DFT results

PET-MAD-S 1.6 (machine-learned potential) gives trigonal MgO6Zn5 in #156 (+3% [1-100] uniaxial strain, lateral dimensions fixed) a total energy per atom referenced to zero strain of 6.767 meV atom⁻¹ and a σ_uniaxial (tensile > 0) of 6.059 GPa. HSE06@PBE gives HfZrS4 in P-3m1 (-2.4% uniaxial strain along [1-100], other dimensions held) a computed minimum direct band gap of 2.522 eV. r2SCAN meta-GGA gives InAl2Sb3 in Imm2 a formation energy per atom of -0.25 eV per atom. DFT-LDA gives orthorhombic MoSeTe in #59 (remark: doubtful: it includes the strain energy of another functional's geometry) an energy relative to the Pm ordering of -8.594 meV atom⁻¹. HSE06@PBE gives tetragonal magnesium monoxide (MgO) in #136 a computed minimum direct band gap of 4.945 eV. In the lab, MgO (Fm-3m) shows a band gap of 7.7 eV (approximate). PET-OMat-S (machine-learned potential) predicts that monoclinic Cu3Fe3Se4 in #8 (remark: without LO-TO splitting) has a maximum zone-center phonon frequency (no LO-TO splitting) of 242 cm^-1. TPSS gives hexagonal close-packed iridium ((0001)-plane biaxial strain: -3%) a min. optical phonon freq. at Γ (imag. as negative) of 117.8 cm^-1. GGA-PBE predicts that monoclinic Hf2N7Ru5 in #12 has an atomic volume of 10.3 Å^3/atom. GGA-PBE gives ZrSi4GeN8 in I-4 (-1.6% biaxial strain in the (001) plane) a total energy per atom referenced to zero strain of 3.908 meV atom⁻¹ and a mean in-plane stress (negative in compression) of -3.561 GPa. GGA-PBEsol predicts that GeSiO4 in C2 (-3% biaxial strain in the (001) plane) has an a-axis lattice constant of 4.832 Å, a lattice parameter b of 8.622 Å, a c of 8.523 Å, a D_calc of 3.082 g/cm^3, an average nearest-neighbor distance ⟨dNN⟩ of 1.648 Å and a minimum distance from Si to its nearest neighbors of 1.609 Å. GGA-PBE predicts that SnSiO4 in Cmmm (-0.75% biaxial strain in the (001) plane) has an atomic volume of 10.1 Å^3/atom. GFN1-xTB (tight binding) predicts that hexagonal titanium(IV) oxide (TiO2) in #180 has an atomic volume of 17.0 Å^3/atom. When TiO2 (P42/mnm) is measured, the volume is 10.38 Å³/atom (diffraction). GGA-PBE predicts that AgMgAsS3 in Cc has an atomic volume of 22.6 Å^3/atom. GGA-PBE gives tetragonal Cd2CuMn in #123 ((001)-plane biaxial strain: -1.2%) a magnetic moment of 0.95 μB/atom. PET-OMat-S (machine-learned potential) gives tetragonal Al4CoIr2Ni in #123 a VRH shear modulus G of 55.09 GPa, a Young's modulus (Voigt–Reuss–Hill average) of 150.8 GPa, a C11 of 211.3 GPa, a C12 of 199.5 GPa, a C13 of 156.3 GPa and a C33 of 277.0 GPa. optB88-vdW predicts that rhombohedral MoS4W in #160 has a computed band gap of 0.83 eV. Experiment gives Mo0.5W0.5S2 (R3m) a band gap of 2.2 eV (nanostructure, 1 layer, 295 K, scanning tunnelling spectroscopy). PET-OMat-S (machine-learned potential) gives indium monoarsenide (InAs) ((001)-plane biaxial strain: +2%) a total energy per atom referenced to zero strain of 4.951 meV atom⁻¹ and a mean in-plane stress (negative in compression) of 1.324 GPa. GGA-PBEsol predicts that trigonal MoN2W in #164 has an electronic density of states near the Fermi level (within about 0.2 eV) of 0.435 states/eV per atom and an average band velocity magnitude at EF of 7.402 10⁵ m/s. PET-OMat-S (machine-learned potential) gives cubic elemental antimony (Sb) in #221 (at 3 GPa) an atomic volume of 28.5 Å^3/atom. Experimentally, Sb (Pm-3m) at ambient pressure has a volume of 31.55 Å³/atom (diffraction). MACE-MPA-0 (machine-learned potential) predicts that CuPt-ordered AsGa2P ((0001)-plane biaxial strain: +2%) (remark: without LO-TO splitting) has a maximum zone-center phonon frequency (no LO-TO splitting) of 330 cm^-1. r2SCAN+rVV10 predicts that D022 niobium trialuminide in #139 has a formation energy per atom of -0.48 eV per atom. GGA-PBE gives SrCaTiSnO6 in Pmmm (at 2.5 GPa) (remark: doubtful) an electron band mass of 1.83 m_e. GGA-PBE gives trigonal Co5Cu in #164 ((0001)-plane biaxial strain: +1.6%) a magnetic moment of 1.37 μB/atom. BLYP predicts that cubic CGaLi in #216 has an electron band mass of 0.32 m_e. r2SCAN meta-GGA gives monoclinic titanium orthosilicate (TiSiO4) in #12 (uniaxially strained by +3% along [010]) an atomic volume of 10.1 Å^3/atom. PET-OMAD-S (machine-learned potential) predicts that Ruddlesden-Popper barium orthoplumbate in #139 has an atomic volume of 17.6 Å^3/atom. Measurements on it find a volume of 17.44 Å³/atom (diffraction). GGA-PBEsol gives monoclinic CdIn2Sb4Sn in #8 ((001)-plane biaxial strain: +0.75%) a longest center-to-vertex distance in the Cd coordination polyhedron of 2.850 Å and a strain perpendicular to the (001) plane of -0.767 %. DFT-LDA gives GeTiO4 in F-43m (on the lattice of GeSiO4) (remark: doubtful) a directional harmonic mean hole mass ⟨1/mh*⟩⁻¹ of 2.017 m_e. rigid-ion Morse (force field) gives Ruddlesden-Popper Sr2SnO4 in I4/mmm (at 4 GPa) a C44 of 41.86 GPa, a ν_VRH of 0.298, a vL (polycrystal) of 6.032 km s⁻¹, a transverse elastic wave velocity in the polycrystal of 3.236 km s⁻¹ and an elastic-constant Debye temperature TD of 440.8 K. PBE+D3(BJ) gives trigonal AsB3Ga3N5 in #156 ((0001)-plane biaxial strain: -1.6%) a strain perpendicular to the (0001) plane of 0.107 %. GGA-PBE predicts that cubic hafnium(IV) oxide has a B0 of 252 GPa. In experiments on HfO2 (PbCl2 type, Pnma), the bulk modulus is 340 GPa. r2SCAN+rVV10 predicts that hexagonal indium telluride chloride (InTeCl) in #186 has a computed minimum direct band gap of 1.169 eV.